DFT results

DFT (LDA) gives a sheet of SnBiSbTe4 (space group R3m) (1 layer) an electron affinity of 4.51 eV.
PBE+D3 predicts that a (001)-oriented rock-salt sodium bromide surface (space group Fm-3m) (thickness t = 14.8 Å) has an electron affinity of 2.07 eV. Experiment gives NaBr (Fm-3m) an electron affinity of 0.4 eV (experimental parameter quoted from the review by Poole et al.).